Within r²SCAN, the (111) surface of Cu2O3 [Fdd2] (another cut) (remark: may be polar) is found to have a surface formation energy of 0.84 J/m².

Within r²SCAN, orthorhombic BaIrGe3 [#63] is found to have a B0 of 71 GPa.

orthorhombic Ca3Hf2O7 [#36] was studied in r²SCAN, where its mean atomic volume equals 13.3 Å3/atom.

Within r²SCAN, the tetragonal Li8Sr(310) surface [#139] (remark: perhaps lowered by a distortion) is found to have a surface formation energy of 0.41 J/m².

Cs2AgAsTe4 [Fddd] was studied in r2SCAN+rVV10, where its shear modulus equals 4 GPa and its elastic modulus equals 11 GPa.

Within r²SCAN, rhombohedral Ir3O8 [#148] is found to have a net magnetic moment μ of 0.00 μB per atom.

Within r2SCAN+rVV10, chalcopyrite CdGeAs2 [#122] is found to have a shear modulus of 31 GPa and an elastic modulus of 80 GPa. As measured, it has a shear modulus of 29.5 GPa and a Young's modulus of 74 GPa.

the orthorhombic SrCu2Si(102) surface [#59] was studied in r²SCAN, where its WF equals 2.60 eV.

the hexagonal Sc3Ti2Ge3(0001) surface [#193] was studied in GGA-PBEsol, where its WF equals 3.31 eV.

Within r²SCAN, Cu in dilute solid solution in hexagonal Zr3CN2 [#194] is found to have a ΔH_sol(Cu) of 2.52 eV, an enthalpy of dissolution per Cu atom at saturation of 2.62 eV, a V(cell with one Cu solute) − V(pristine cell) of 11.6 Å3 and an enthalpy of solution at saturation relative to that from the pure element of 0.10 eV.

Within GGA-PBEsol, the neutral point defect Va_C in hexagonal HfVAlC [#186] is found to have a total magnetic moment difference (cell with one vacancy minus perfect cell) of 0.00 μ_B.

Within r²SCAN, the ζ-V2O5(201) surface is found to have an E_vac − E_VBM of 8.66 eV.

orthorhombic AgAlS2 [#26] was studied in r2SCAN+rVV10, where its shear modulus equals 20 GPa and its elastic modulus equals 55 GPa.

Interstitial Cu in Ca2AlTaO6 [P21/c] was studied in the study of a defect (r2SCAN, against HSE06's band edges), where its formation energy of the defect with the Fermi level at mid-gap, under growth conditions that favour it equals 4.07 eV and its interstitial incorporation energy of copper from its elemental phase, with the Fermi level at the centre of the band gap equals 4.07 eV.

tetragonal Cs3Ca2F7 [#139] was studied in r²SCAN, where its ΔHf equals -3.60 eV atom⁻¹.

Within PBEsol, at the ground state's structure, NaCaPO4 [Pnma] is found to have an estimated energy of the trivalent cerium 5d state below the bottom of the conduction band of 0.94 eV.